DFT results

At the MACE-MPA-0 (machine-learned potential) level, ordered W0.75Mo0.25C (Imm2, #44) (+1.5% uniaxial strain parallel to [100]) shows a volume of 10.3 Å³/atom. According to LDA, Na2H2OSe (Pm, #6) (at 8 gigapascals) (remark: doubtful) has a hole mass (harmonic mean over directions) of 0.710 m_e. At the PET-MAD-S 1.6 (machine-learned potential) level, Al6N5P (P3m1, #156) shows a volume of 11.7 Å³/atom. At the rev-vdW-DF2 level, Ni2GeSi (Pmc21) shows a density of states within about 0.2 eV of the Fermi level of 0.300 states/eV per atom. According to LDA, AgCuCoSn (F-43m, #216) has a computed band gap of 0.00 eV. According to revTPSS, PdNiSi (P3m1, #156) has a computed band gap of 0.00 eV. According to PBEsol, Sn2PO4Cl (Ama2, #40) (+1.6% biaxial strain parallel to (001)) has a longest distance from O to its first shell of neighbours of 1.570 Å and a strain normal to the (001) plane of -0.910 %. At the PBE level, Ni3Pd (P-6m2, #187) shows a density of states within about 0.2 eV of the Fermi level of 2.129 states/eV per atom, a mean Fermi velocity of 1.868 10⁵ m/s, a spin polarisation near the Fermi level of -81.71 %, a largest spin moment on one atom of 0.733 μB, a Drude plasma energy (mean over directions) of 5.851 eV and a Drude plasma energy (in the basal plane) of 5.944 eV. According to PBE, cubic perovskite cesium cadmium bromide (Pm-3m, #221) has a volume of 35.5 Å³/atom. Measurements on it find a volume of 30.28 Å³/atom (diffraction). At the MACE-MPA-0 (machine-learned potential) level, BeCaO2 (I-42d) shows a volume of 10.4 Å³/atom. At the HSE06 level, Mg3Se2Te (P3m1, #156) (+1.5% biaxial strain parallel to (0001)) shows a computed smallest direct gap of 2.615 eV. At the r²SCAN level, Na3BN2 (P21/c) (-1.6% biaxial strain in the (100) plane) shows a lattice constant a of 5.713 Å, a lattice constant b of 7.759 Å, a lattice constant c of 7.687 Å, a density of 2.248 g/cm³, a mean distance to the nearest neighbour of 1.885 Å and a shortest distance from N to its first shell of neighbours of 1.345 Å. Measurements on Na3BN2 (P21/c) find a = 5.724, b = 7.944, c = 7.893 Å (X-ray powder diffraction, on the paper's own axes). Measurements on unstrained Na3BN2 (monoclinic, P21/c) find a density of 2.1 g/cm³. At the MACE-MPA-0+D3(BJ) (machine-learned potential) level, BiSb3Se2Te3S (Cm) (+3.6% shear strain between [010] and [100]) shows an energy relative to the unstrained cell of 2.409 meV/atom and a shear stress of 0.713 GPa. At the SevenNet-l3i5 (machine-learned potential) level, W3MoIr2Cu2 (Pm, #6) (+3% biaxial strain parallel to (010)) shows an energy relative to the unstrained cell of 30.33 meV/atom and a mean in-plane stress, positive in tension of 10.10 GPa. At the LDA level, In2GaAlO6 (P-6m2, #187) shows an electron effective mass of 0.24 m_e. According to r2SCAN+D3(BJ)-ATM, InGaPSb (R3m, #160) (-1.5% biaxial strain parallel to (0001), zero out-of-plane strain) has an energy relative to the unstrained cell of 5.646 meV/atom and a mean in-plane stress, positive in tension of -2.291 GPa. At the LDA level, BiI3-type vanadium(III) bromide shows a volume of 24.6 Å³/atom. According to PBE+U, Ni2AgCu3F12 (Cmmm, #65) has a magnetic moment of 0.00 μB/atom. According to PBEsol, NaCrO2 (sodium chromite) (R-3m, #166) has a magnetic moment of 0.75 μB/atom. According to r²SCAN, Mo2NbN3 (P-6) (-1.5% uniaxial strain along [0001]) has a computed band gap of 0.00 eV. At the PBE level, SrCaTi2O6 (Cmmm, #65) (-1% biaxial strain parallel to (001)) shows an energy relative to the unstrained cell of 2.385 meV/atom and a mean in-plane stress, positive in tension of -3.042 GPa. At the PBEsol level, ZnO (F-43m) (+3% biaxial strain in the (111) plane, other dimensions held) shows an electron effective mass of 0.10 m_e. Experiment gives unstrained ZnO (wurtzite, P63mc) an electron mass of 0.275 m_e (6 K, cyclotron resonance). At the r²SCAN level, ScTiN2 (P4/mmm, #123) (remark: without LO-TO splitting) shows a highest zone-center phonon of 602 cm-1. At the r²SCAN level, Ga2NAs (Cm, #8) (+0.5% biaxial strain parallel to (001)) shows a longest distance from Ga to its first shell of neighbours of 2.389 Å and a strain normal to the (001) plane of -0.389 %.